Simulation summary

Compound; Space group; Method; Cell volume per atom [Å^3/atom]; measured
bismuth(III) phosphate; I41/amd; r²SCAN; 13.1; BiPO4 (P21/m): volume 13.44 Å³/atom (diffraction)
BaTa2O3(AsO4)2; Cm; r²SCAN; 15.5; -
TiHCl; R-3m; r²SCAN+rVV10; 13.0; -
silver(I) sulfide; Cmcm; r²SCAN+rVV10; 19.4; Ag2S (P21/c): volume 18.93 Å³/atom (diffraction)
Ca5Sn2S8; Immm; r²SCAN; 24.7; -
cesium hexachlorogermanate; Fm-3m; r²SCAN+rVV10; 29.0; volume 29.56 Å³/atom (diffraction)
LiIrSe2; P-3m1; r²SCAN; 18.1; -
WTc2Si; Fm-3m; r²SCAN+rVV10; 13.9; -